Calculations on Br substituting for Te (site 1 of 6) in Bi3SbTe6 in Cm (1 in 18) with PET-OMat-S+D3(BJ) (machine-learned potential) yield a ΔE_sub of -0.7 eV.
Calculations on a two-dimensional structure of graphite (carbon) in P63/mmc (3 layers) with rev-vdW-DF2 yield an E_vac − EF of 4.5 eV. In experiments on C (graphene monolayer, P63/mmc), the work function is 4.4 eV (monolayer, UPS).